## BeO [P42/mnm], +3% uniaxial strain along [100]
DFT (r2SCAN) results
lattice constant c: 2.671 Å
ρ$_{calc}$: 2.877 g/cm3
nearest-neighbor distance averaged over all atoms: 1.619 Å
distance from beryllium to the closest atom in its first coordination shell: 1.619 Å
first-shell Be bond distance (max.): 1.694 Å
average transverse strain: -0.723 %
expt.: unstrained BeO (rutile, P42/mnm): density 2.69 g/cm³ (high-temperature form, above about 2050 C); unstrained BeO (β, P42/mnm): a = 4.75, c = 2.74 Å

## Al1 Ca1 Ga1 Zn2 [#22]
DFT (r2SCAN) results
lattice constant c: 11.29 Å
ρ$_{calc}$: 4.733 g/cm3
nearest-neighbor distance averaged over all atoms: 2.642 Å
average distance from Ca to its 16 nearest neighbors: 3.308 Å

## K3NaSe4O10 [Pm]
DFT (r2SCAN) results
remark: doubtful: two programs disagree under PBEsol
lattice constant c: 7.592 Å

## Bi1 In4 Sb2 Se1 [#121], biaxial ε$_{∥}$ = +2%, (100) plane
DFT (r2SCAN) results
lattice constant c: 13.43 Å
ρ$_{calc}$: 5.651 g/cm3
nearest-neighbor distance averaged over all atoms: 2.836 Å
distance from selenium to the closest atom in its first coordination shell: 2.802 Å
first-shell Se bond distance (max.): 2.802 Å
strain along the (100) plane normal: -2.581 %

## Mg2CdO3 [P-3m1], +0.8% biaxial strain in the (10-10) plane
DFT (r2SCAN) results
lattice constant c: 7.773 Å
ρ$_{calc}$: 5.427 g/cm3
nearest-neighbor distance averaged over all atoms: 2.152 Å
distance from cadmium to the closest atom in its first coordination shell: 2.336 Å
first-shell Cd bond distance (max.): 2.345 Å
strain along the (10$\bar{1}$0) plane normal: -0.514 %

## Ga2SiS [I-42d], -1% uniaxial strain along [100]
DFT (r2SCAN) results
lattice constant c: 11.27 Å
ρ$_{calc}$: 3.863 g/cm3
nearest-neighbor distance averaged over all atoms: 2.389 Å
distance from sulfur to the closest atom in its first coordination shell: 2.438 Å
first-shell S bond distance (max.): 2.444 Å
average transverse strain: 0.337 %

## Ba1 Ga1 [#166], under uniaxial strain of +1.5% in the [11$\bar{2}$0] direction
DFT (r2SCAN) results
lattice constant c: 27.56 Å
ρ$_{calc}$: 4.316 g/cm3
nearest-neighbor distance averaged over all atoms: 3.021 Å
distance from barium to the closest atom in its first coordination shell: 3.483 Å
first-shell Ba bond distance (max.): 3.524 Å
average transverse strain: -0.217 %

## Ag2 Mg1 Sn1 Te4 [#82], under uniaxial strain of -1.2% in the [100] direction
hybrid DFT (HSE06) results
lattice constant c: 12.83 Å
ρ$_{calc}$: 5.356 g/cm3
nearest-neighbor distance averaged over all atoms: 2.785 Å
distance from magnesium to the closest atom in its first coordination shell: 2.795 Å
first-shell Mg bond distance (max.): 2.796 Å
average transverse strain: 0.487 %

## CdI2-type SnSe$_{2}$, under uniaxial strain of -1% in the [0001] direction
r2SCAN+D3(BJ) results
remark: doubtful: two programs disagree under rev-vdW-DF2
lattice constant c: 6.160 Å
expt.: unstrained SnSe2 (P-3m1): a = 3.811, c = 6.136 Å (diffraction)

## ordered Zr$_{0.5}$Ti$_{0.5}$PtSi [#115], biaxial ε$_{∥}$ = -0.8%, (100) plane
DFT (r2SCAN) results
lattice constant c: 5.947 Å
ρ$_{calc}$: 9.127 g/cm3
nearest-neighbor distance averaged over all atoms: 2.564 Å
distance from platinum to the closest atom in its first coordination shell: 2.531 Å
first-shell Pt bond distance (max.): 2.642 Å
strain along the (100) plane normal: 0.665 %

## Au1 Ba1 Te3 Y1 [#11]
DFT-PBEsol results
remark: doubtful
lattice constant c: 9.971 Å

## Ru3 Zn1 [#187], biaxial ε$_{∥}$ = +2%, (10$\bar{1}$0) plane
DFT (r2SCAN) results
lattice constant c: 8.687 Å
ρ$_{calc}$: 10.95 g/cm3
nearest-neighbor distance averaged over all atoms: 2.631 Å
distance from zinc to the closest atom in its first coordination shell: 2.705 Å
first-shell Zn bond distance (max.): 2.768 Å
strain along the (10$\bar{1}$0) plane normal: -1.127 %

## Cu1 O1 [#131], biaxial ε$_{∥}$ = +3%, (100) plane
DFT (r2SCAN) results
lattice constant c: 5.276 Å
ρ$_{calc}$: 5.963 g/cm3
nearest-neighbor distance averaged over all atoms: 1.948 Å
distance from oxygen to the closest atom in its first coordination shell: 1.936 Å
first-shell O bond distance (max.): 1.984 Å
strain along the (100) plane normal: -2.740 %
expt.: unstrained Cu1 O1 (tenorite, C2/c): density 6.5 g/cm³

## As2 Ni1 Pd1 Zn2 [#115], under uniaxial strain of -0.75% in the [100] direction
DFT (r2SCAN) results
lattice constant c: 6.041 Å
ρ$_{calc}$: 7.683 g/cm3
nearest-neighbor distance averaged over all atoms: 2.447 Å
distance from nickel to the closest atom in its first coordination shell: 2.408 Å
first-shell Ni bond distance (max.): 2.444 Å

## Cs1 Lu1 S2 [#166]
DFT-PBEsol results
remark: doubtful
lattice constant c: 23.72 Å
expt.: a = 3.98, c = 23.91 Å

## L10 FePt [#123], under uniaxial strain of +1% in the [100] direction
DFT (r2SCAN) results
lattice constant c: 3.714 Å
ρ$_{calc}$: 14.90 g/cm3
nearest-neighbor distance averaged over all atoms: 2.686 Å
distance from iron to the closest atom in its first coordination shell: 2.686 Å
first-shell Fe bond distance (max.): 2.757 Å
average transverse strain: -0.260 %
expt.: unstrained FePt (ordered FePt, P4/mmm): a = 2.719, c = 3.722 Å (small tetragonal cell); unstrained FePt (tetraferroplatinum, tetragonal, P4/mmm): density 15.16 g/cm³

## Be1 Li1 O4 V1 [#82], biaxial ε$_{∥}$ = +1.5%, (100) plane
DFT (r2SCAN) results
lattice constant c: 7.744 Å
ρ$_{calc}$: 2.770 g/cm3
nearest-neighbor distance averaged over all atoms: 1.702 Å
distance from lithium to the closest atom in its first coordination shell: 2.049 Å
first-shell Li bond distance (max.): 2.057 Å
strain along the (100) plane normal: -1.046 %

## Hg4 S4 Sn1 Te1 [#160]
DFT (r2SCAN) results
remark: doubtful: two programs disagree under PBEsol
lattice constant c: 49.10 Å

## HP-Bi$_{2}$O$_{3}$ [#159], biaxial ε$_{∥}$ = -1.6%, (10$\bar{1}$0) plane
DFT (r2SCAN) results
lattice constant c: 5.990 Å
ρ$_{calc}$: 9.887 g/cm3
nearest-neighbor distance averaged over all atoms: 2.124 Å
distance from bismuth to the closest atom in its first coordination shell: 2.117 Å
first-shell Bi bond distance (max.): 2.435 Å
strain along the (10$\bar{1}$0) plane normal: 0.733 %
expt.: unstrained Bi2O3 (bismite, P21/c): density 9 g/cm³

## B3 K1 S5 [#1], under uniaxial strain of +1.2% in the [010] direction
hybrid DFT (HSE06) results
remark: doubtful: two programs disagree under PBEsol
lattice constant c: 6.349 Å

## Pb3Sn2SeTe4 [I4mm], +2.4% uniaxial strain along [100]
DFT (r2SCAN) results
lattice constant c: 32.25 Å
ρ$_{calc}$: 7.187 g/cm3
nearest-neighbor distance averaged over all atoms: 3.045 Å
distance from tin to the closest atom in its first coordination shell: 2.828 Å
first-shell Sn bond distance (max.): 3.429 Å
average transverse strain: -0.705 %

## Ni1 O2 [#186]
HSE06+D3 results
remark: doubtful: two programs disagree under rVV10
lattice constant c: 9.134 Å

## C4 Mo2 Si1 Zr1 [#156], biaxial ε$_{∥}$ = -1%, (10$\bar{1}$0) plane
DFT (r2SCAN) results
lattice constant c: 10.03 Å
ρ$_{calc}$: 5.847 g/cm3
nearest-neighbor distance averaged over all atoms: 1.977 Å
distance from silicon to the closest atom in its first coordination shell: 1.848 Å
first-shell Si bond distance (max.): 2.055 Å
strain along the (10$\bar{1}$0) plane normal: 0.946 %

## Al1 B2 [#191], under uniaxial strain of +1.2% in the [11$\bar{2}$0] direction
DFT (r2SCAN) results
lattice constant c: 3.264 Å
ρ$_{calc}$: 3.152 g/cm3
nearest-neighbor distance averaged over all atoms: 1.943 Å
distance from boron to the closest atom in its first coordination shell: 1.727 Å
first-shell B bond distance (max.): 1.743 Å
average transverse strain: -0.055 %
expt.: unstrained Al1 B2 (hexagonal, P6/mmm): a = 3.003, c = 3.251 Å, density 3.19 g/cm³ (X-ray)

## Al2 S1 Si1 [#122], under uniaxial strain of -2% in the [100] direction
DFT (r2SCAN) results
lattice constant c: 11.31 Å
ρ$_{calc}$: 2.209 g/cm3
nearest-neighbor distance averaged over all atoms: 2.401 Å
distance from sulfur to the closest atom in its first coordination shell: 2.410 Å
first-shell S bond distance (max.): 2.421 Å
average transverse strain: 0.716 %

## kesterite Cu2ZnGeS4 [I-4], +1% biaxial strain in the (100) plane
hybrid DFT (HSE06) results
lattice constant c: 10.67 Å
ρ$_{calc}$: 4.277 g/cm3
nearest-neighbor distance averaged over all atoms: 2.280 Å
distance from sulfur to the closest atom in its first coordination shell: 2.245 Å
first-shell S bond distance (max.): 2.350 Å
strain along the (100) plane normal: -1.167 %
expt.: unstrained Cu2ZnGeS4 (I-4): a = 5.342, c = 10.51 Å (X-ray diffraction); unstrained Cu2ZnGeS4 (orthorhombic wurtz-stannite, Pmn21): density 4.35 g/cm³ (calculated from X-ray cell)

## L10 AuCu [#123], under uniaxial strain of +1% in the [100] direction
DFT (r2SCAN) results
lattice constant c: 3.667 Å
ρ$_{calc}$: 14.87 g/cm3
nearest-neighbor distance averaged over all atoms: 2.707 Å
distance from gold to the closest atom in its first coordination shell: 2.707 Å
first-shell Au bond distance (max.): 2.836 Å
average transverse strain: -0.436 %
expt.: unstrained AuCu (tetra-auricupride, P4/mmm): density 15.03 g/cm³; unstrained AuCu (P4/mmm): a = 2.8, c = 3.67 Å (diffraction)

## As1 Cd1 N1 Th1 [#166], under uniaxial strain of +0.75% in the [11$\bar{2}$0] direction
hybrid DFT (HSE06) results
lattice constant c: 32.88 Å
ρ$_{calc}$: 8.614 g/cm3
nearest-neighbor distance averaged over all atoms: 2.444 Å
distance from thorium to the closest atom in its first coordination shell: 2.274 Å
first-shell Th bond distance (max.): 2.484 Å
average transverse strain: -0.217 %

## YRh2NiB [P4/mmm], +1% uniaxial strain along [100]
DFT (r2SCAN) results
lattice constant c: 3.963 Å
ρ$_{calc}$: 8.672 g/cm3
nearest-neighbor distance averaged over all atoms: 2.207 Å
distance from yttrium to the closest atom in its first coordination shell: 2.876 Å
first-shell Y bond distance (max.): 2.966 Å
average transverse strain: -0.253 %

## Ba2 La1 O6 Ta1 [#148], under uniaxial strain of +1.6% in the [1$\bar{1}$00] direction
hybrid DFT (HSE06) results
lattice constant c: 14.83 Å
ρ$_{calc}$: 7.097 g/cm3
nearest-neighbor distance averaged over all atoms: 2.185 Å
average transverse strain: -0.623 %

## Ag2 Ge1 Mg1 Se4 [#82], under uniaxial strain of +1.6% in the [100] direction
hybrid DFT (HSE06) results
lattice constant c: 11.34 Å
ρ$_{calc}$: 4.990 g/cm3
nearest-neighbor distance averaged over all atoms: 2.476 Å
distance from selenium to the closest atom in its first coordination shell: 2.374 Å
first-shell Se bond distance (max.): 2.712 Å
average transverse strain: -0.647 %

## wurtzite CdO [#186], under uniaxial strain of +1% in the [1$\bar{1}$00] direction
DFT (r2SCAN) results
lattice constant c: 5.621 Å
ρ$_{calc}$: 6.475 g/cm3
nearest-neighbor distance averaged over all atoms: 2.199 Å
distance from cadmium to the closest atom in its first coordination shell: 2.199 Å
first-shell Cd bond distance (max.): 2.234 Å
average transverse strain: -0.503 %
expt.: unstrained CdO (cubic, Fm-3m): density 8150 kg/m³ (298 K)